DFT results

CuMg2IrO6 in P1; r2SCAN; calculated direct gap Eg^dir: 0.49 eV
Sb6O8S in No. 148; HSE06; calculated direct gap Eg^dir: 3.06 eV; calculated Eg^SOC: 2.79 eV; density: 5.62 g/cc; energy above the lowest-energy combination of other phases: 84 meV/atom
LaCuOSe in P4/nmm; HSE06; calculated direct gap Eg^dir: 2.69 eV; calculated Eg^SOC: 2.60 eV; density: 6.77 g/cc; energy above the lowest-energy combination of other phases: -76 meV/atom; vs experiment: band gap 2.8 eV (powder, diffuse reflectance absorption edge), band gap 2.8 eV (ZrCuSiAs type)
KScHBP2O9 in P-1; HSE06; calculated direct gap Eg^dir: 7.13 eV
CuCd2AlTe4 in No. 31; HSE06+D3; calculated direct gap Eg^dir: 2.05 eV; calculated Eg^SOC: 1.79 eV; density: 5.77 g/cc; energy above the lowest-energy combination of other phases: 14 meV/atom
CsRbSe in No. 129; HSE06; calculated direct gap Eg^dir: 2.78 eV
LiGe3P3 in No. 26; HSE06; calculated direct gap Eg^dir: 1.85 eV; calculated Eg^SOC: 1.48 eV
ZnBeTe2 in P-4m2; HSE06; calculated direct gap Eg^dir: 2.83 eV; calculated Eg^SOC: 2.15 eV; density: 5.36 g/cc; energy above the lowest-energy combination of other phases: 26 meV/atom
yttrium aluminum garnet (Y3Al5O12); HSE06; calculated direct gap Eg^dir: 6.26 eV; calculated Eg^SOC: 6.24 eV; vs experiment: optical gap 6.5 eV (295 K, absorption onset), band gap 8.0 eV
HoBiTe3 in No. 160; HSE06 (remark: 4f levels left out); calculated direct gap Eg^dir: 1.43 eV
Sc2WO6 in No. 136; r2SCAN; calculated direct gap Eg^dir: 2.91 eV
AuInSe2 in No. 166; HSE06; calculated direct gap Eg^dir: 1.04 eV; calculated Eg^SOC: 0.80 eV
trirutile-type magnesium ditantalate; HSE06; calculated direct gap Eg^dir: 4.50 eV; calculated Eg^SOC: 4.46 eV; density: 7.82 g/cc; energy above the lowest-energy combination of other phases: -37 meV/atom; vs experiment: band gap 4.28 eV (absorption edge in optical transmission)
BaCu2GeSe4 in No. 152; HSE06; calculated direct gap Eg^dir: 1.61 eV; vs experiment: optical gap 1.91 eV (at an unstated temperature)
Na2ZnSiS4 in No. 82; HSE06; calculated direct gap Eg^dir: 4.43 eV; density: 2.47 g/cc; energy above the lowest-energy combination of other phases: 14 meV/atom
NaCa2Cl5 in Cmcm; HSE06; calculated direct gap Eg^dir: 6.63 eV
Ru2Ge3 in P-4c2; r2SCANh; calculated direct gap Eg^dir: 0.85 eV; density: 9.25 g/cc; energy above the lowest-energy combination of other phases: 7 meV/atom; vs experiment: band gap 0.34 eV (tetragonal high-temperature phase, high-temperature phase, gap derived from resistivity, resistivity vs temperature); Ru2Ge3 (orthorhombic Ru2Ge3 type, Pbcn): density 9.23 g/cm³ (X-ray density)
Ba3In2O6 in No. 139; HSE06; calculated direct gap Eg^dir: 2.89 eV; density: 6.44 g/cc; energy above the lowest-energy combination of other phases: -7 meV/atom
SrMg2As2 in No. 164; HSE06; calculated direct gap Eg^dir: 2.32 eV; calculated Eg^SOC: 1.85 eV
Rb3TaO4 in No. 121; HSE06; calculated direct gap Eg^dir: 4.98 eV
indium(II) selenide (InSe) in No. 139; HSE06; calculated direct gap Eg^dir: 1.37 eV; calculated Eg^SOC: 0.13 eV; vs experiment: InSe (phase not stated): band gap 1.19 eV (single crystal, 293 K); InSe (rhombohedral, R3m): smallest direct gap 1.35 eV
PbGe2O6 in No. 162; HSE06; calculated direct gap Eg^dir: 1.74 eV
Li3MnO3 in No. 136; HSE06; calculated direct gap Eg^dir: 4.03 eV
MgZnSeS in No. 156; HSE06; calculated direct gap Eg^dir: 3.09 eV
andalusite-type Al2GeO5; HSE06; calculated direct gap Eg^dir: 5.74 eV; calculated Eg^SOC: 5.74 eV; density: 3.80 g/cc; energy above the lowest-energy combination of other phases: 9 meV/atom
CaCdO2 in No. 62; HSE06; calculated direct gap Eg^dir: 2.12 eV; calculated Eg^SOC: 2.03 eV; vs experiment: Cd0.5Ca0.5O (alloy, Fm-3m): optical gap 2.83 eV
CdAlSbS in R3m; HSE06; calculated direct gap Eg^dir: 1.03 eV; calculated Eg^SOC: 0.82 eV
InAlSe3 in No. 169; HSE06; calculated direct gap Eg^dir: 2.72 eV; calculated Eg^SOC: 2.57 eV
ZnSnO2 in No. 12; HSE06; calculated direct gap Eg^dir: 2.81 eV; calculated Eg^SOC: 2.39 eV
Nd2TeS2 in No. 62; HSE06 (remark: 4f levels left out); calculated direct gap Eg^dir: 0.71 eV; calculated Eg^SOC: 0.66 eV
ZnGa2GeN4 in No. 31; HSE06; calculated direct gap Eg^dir: 3.24 eV; density: 6.09 g/cc; energy above the lowest-energy combination of other phases: -1 meV/atom; vs experiment: ZnGa2GeN4 (alloy, P63mc): band gap 3.02 eV
InAsSe3 in No. 36; HSE06; calculated direct gap Eg^dir: 1.77 eV